Computed values

- MoFeIr2 (space group P4/mmm), -1.2% uniaxial strain along [001]: MACE-MPA-0 (machine-learned potential) E(ε) − E(0) 2.552 meV atom⁻¹, σ (uniaxial, tension positive) -4.765 GPa
- V7Rh (space group I4/mmm): DFT (PBEsol) density of states within about 0.2 eV of the Fermi energy 0.841 states/eV per atom
- LiGaC4N4 (space group P-43m): DD-RSH-CAM computed min. direct gap 11.08 eV
- WCu2Zn (space group P4/mmm): hybrid DFT (HSE06) elastic constant C33 195.9 GPa, elastic constant C44 116.4 GPa, ν (Hill average) 0.303, speed of sound (longitudinal, polycrystalline) 4.762 km s⁻¹, polycrystalline transverse sound velocity 2.530 km s⁻¹, Debye temperature (elastic) 355.2 K
- Fe10InSn (space group C2/m): SevenNet-l3i5 (machine-learned potential) Hill shear modulus 39.77 GPa, isotropic Young's modulus in the Voigt–Reuss–Hill (VRH) scheme 109.5 GPa, ν (Hill average) 0.376, speed of sound (longitudinal, polycrystalline) 4.921 km s⁻¹, polycrystalline transverse sound velocity 2.191 km s⁻¹, Debye temperature (elastic) 311.2 K
- Rb2AgNbO4 (space group I-42m), on the lattice of Rb2KNbO4: DFT (PBEsol) computed electronic band gap 1.78 eV
- RaAgSF (space group P4/nmm), -1.5% uniaxial strain along [001]: TASK computed electronic band gap 2.53 eV
- Cs3CrO8 (space group I-42m): SevenNet-0+D3(BJ) (machine-learned potential) Hill shear modulus 8.47 GPa, isotropic Young's modulus in the Voigt–Reuss–Hill (VRH) scheme 22.91 GPa, elastic constant C11 43.74 GPa, elastic constant C12 24.61 GPa, elastic constant C13 16.46 GPa, elastic constant C33 34.25 GPa
- AuAlTeSe (space group P4mm): DFT (PBEsol) ρ_calc 8.247 g cm⁻³, mean nearest-neighbour distance 2.662 Å, cell parameter a 3.926 Å, c 11.25 Å, Al-site bond length averaged over the 6 nearest neighbours 2.750 Å
- TiPd2Ag4 (space group C2/m), -1% uniaxial strain along [010]: DFT (PBEsol) density of states within about 0.2 eV of the Fermi energy 0.475 states/eV per atom, E(ε) − E(0) 0.202 meV atom⁻¹, σ (uniaxial, tension positive) -0.402 GPa
- Sc5Bi4Te (space group Immm): DFT (PBEsol) computed electronic band gap 0.00 eV
- ZnAl2SnN4 (space group Pm): HISS computed min. direct gap 3.110 eV, orientationally averaged effective hole mass (harmonic average) 0.739 mₑ
- Ba2Mg6Si2Ge (space group Cm): v2-sregTM computed electronic band gap 0.00 eV
- Ti2N2Te (space group P-3m1): r2SCAN+D3(BJ) ΔHf -1.38 eV per atom
- Cd6S2SeTe3 (space group P3m1): Stillinger-Weber (force field) (remark: without LO-TO splitting) ω_max(Γ) 344 cm-1
- BaSrPdAg3Ga4 (space group I212121): DFT (PBEsol) density of states within about 0.4 eV of the Fermi energy 0.544 states/eV per atom
- C9H9NO2 (space group P-1): HSE06+D3 mean atomic volume 9.0 Å³ per atom; vs lab value: volume = 9.20 Å³/atom (150 K, diffraction)
- HfNi2Si2 (space group I4/mmm), -1.5% uniaxial strain along [100]: DFT (r2SCAN) mean atomic volume 13.2 Å³ per atom
- Sr3Ga3Ge2TaO14 (space group P321): MACE-MPA-0 (machine-learned potential) lowest zone-centre optic mode frequency (negative when imaginary) 51.37 cm-1
- ZnPbSn2O6 (space group R3): DFT-LDA electron effective mass m* 0.49 mₑ
- carbon dioxide (CO2) (space group P42/mnm), at 3 GPa: HSE06+D3 computed min. direct gap 9.153 eV
- HfPt (space group Pmma): WC computed electronic band gap 0.00 eV
- CuIn3 (space group Pm-3m): DFT-LDA density of states within about 0.2 eV of the Fermi energy 0.437 states/eV per atom, average Fermi velocity 12.71 10⁵ m/s
- V2RhCo (space group P4/mmm): DFT (PBEsol) (remark: without LO-TO splitting) ω_max(Γ) 285 cm-1
- W2MoSe6 (space group P-6m2), at 1 GPa: rev-vdW-DF2 computed electronic band gap 0.88 eV
- SnGe3STeSe2 (space group Aem2): mBEEF (remark: doubtful: it includes the strain energy of another functional's geometry) ΔHf -0.10 eV per atom
- cubic perovskite lanthanum gallium oxide: PBEsol+D3 computed min. direct gap 3.532 eV; vs lab value: LaGaO3 (Pnma): band gap = 4.4 eV
- orthorhombic MnCoSi, +2% biaxial strain in the (001) plane: DFT (r2SCAN) density of states within about 0.4 eV of the Fermi energy 0.305 states/eV per atom, spin polarisation near the Fermi level -11.44 %, highest spin moment of any atom 3.472 Bohr magnetons; vs lab value: unstrained MnCoSi (TiNiSi type, Pnma): ordered moment = 3 μB (for Mn, approximate)
- Pb3CdSe2Te2 (space group R-3m), +1.5% biaxial strain in the (11-20) plane: DFT-LDA computed electronic band gap 0.53 eV
- molybdenum(IV) oxide (MoO2) (space group Fm-3m): MACE-MPA-0 (machine-learned potential) mean atomic volume 10.7 Å³ per atom; vs lab value: MoO2 (P21/c): volume = 10.83 Å³/atom (diffraction)
- GeBi2Se4, ultrathin sheet: GW (G0W0 from r2SCAN) computed electronic band gap 0.61 eV
- AuGaTe2 (space group I-42d): DFT-LDA mean atomic volume 29.2 Å³ per atom